A-La₂O₃, ε_[0001] = -1%, uniaxial | PBE (remark: without LO-TO splitting) | highest zone-center phonon frequency 429 cm⁻¹ [expt.: unstrained La2O3 (P-3m1): highest zone-centre phonon 408 cm⁻¹ (single crystal, Raman spectroscopy)]
Li₂RhGa (F-43m) | PBEsol (remark: without LO-TO splitting) | highest zone-center phonon frequency 442 cm⁻¹
ZnCr2O4 (I41/amd) | PET-OMat-S+D3(BJ) (machine-learned potential) (remark: doubtful; without LO-TO splitting) | highest zone-center phonon frequency 663 cm⁻¹ [expt.: ZnCr2O4 (cubic spinel, Fd-3m): highest zone-centre phonon 688 cm⁻¹ (single crystal, 300 K, Raman scattering)]
W₂SSeTe₂ (P3m1), (0001) plane strained biaxially by +3% | SevenNet-0+D3(BJ) (machine-learned potential) (remark: without LO-TO splitting) | highest zone-center phonon frequency 312 cm⁻¹
Sr₂TiNbO₆ (P4/mmm), (001) plane strained biaxially by -1.5% | PBEsol (remark: without LO-TO splitting) | highest zone-center phonon frequency 808 cm⁻¹
Ag₂HgSiTe₄ (I-42m) | LDA (remark: without LO-TO splitting) | highest zone-center phonon frequency 353 cm⁻¹
zinc-blende GaN | PBEsol (remark: without LO-TO splitting) | highest zone-center phonon frequency 537 cm⁻¹ [expt.: highest zone-centre phonon 552 cm⁻¹]
YLuO₃ (P2₁/m) | MACE-MPA-0+D3(BJ) (machine-learned potential) (remark: without LO-TO splitting) | highest zone-center phonon frequency 583 cm⁻¹
ZnTe (F-43m), (001)-plane biaxial strain: +3%, cell clamped out of plane | PBEsol (remark: without LO-TO splitting) | highest zone-center phonon frequency 168 cm⁻¹ [expt.: unstrained ZnTe (zinc blende, F-43m): highest zone-centre phonon 177 cm⁻¹ (single crystal, 300 K, off-resonance Raman)]
BiTe (Fm-3m), (110) plane strained biaxially by +1.5% | PET-OMAD-S (machine-learned potential) (remark: without LO-TO splitting) | highest zone-center phonon frequency 113 cm⁻¹ [expt.: BiTe (P-3m1): highest zone-centre phonon 128 cm⁻¹ (film, Raman at room temperature)]
YSc₂Al₃N₆ (C2) | PET-OMat-S (machine-learned potential) (remark: without LO-TO splitting) | highest zone-center phonon frequency 687 cm⁻¹
Fe₃InO₆ (R3) | PET-OMat-S (machine-learned potential) (remark: without LO-TO splitting) | highest zone-center phonon frequency 613 cm⁻¹